First-principles data

Crystal  Space group  Case  Method  Remark  Highest optical phonon frequency at Γ [cm^-1]  observed
NaAuTe  P63/mmc  +1% uniaxial strain along [0001]  vdW-DF  without LO-TO splitting  163  -
MnZn2Te3  Imm2, #44  -  MACE-MPA-0 (machine-learned potential)  not the ground state; without LO-TO splitting  181  -
orthorhombic barium iodide  Pnma, #62  +0.75% uniaxial strain parallel to [100]  PBE  without LO-TO splitting  98  -
zinc-blende gallium antimonide  -  -  SevenNet-l3i5 (machine-learned potential)  without LO-TO splitting  175  highest zone-centre phonon 226 cm⁻¹ (by Raman scattering, on a bulk sample)